{"compound": "KTP-type RbTiPO5", "system": "at a pressure of 10 GPa", "method": "PBEsol", "calculated lowest direct bandgap [eV]": 3.348, "experiment": "RbTiPO5 (Pna21) at ambient pressure: optical gap 3.35 eV (along b, polarized transmission)"}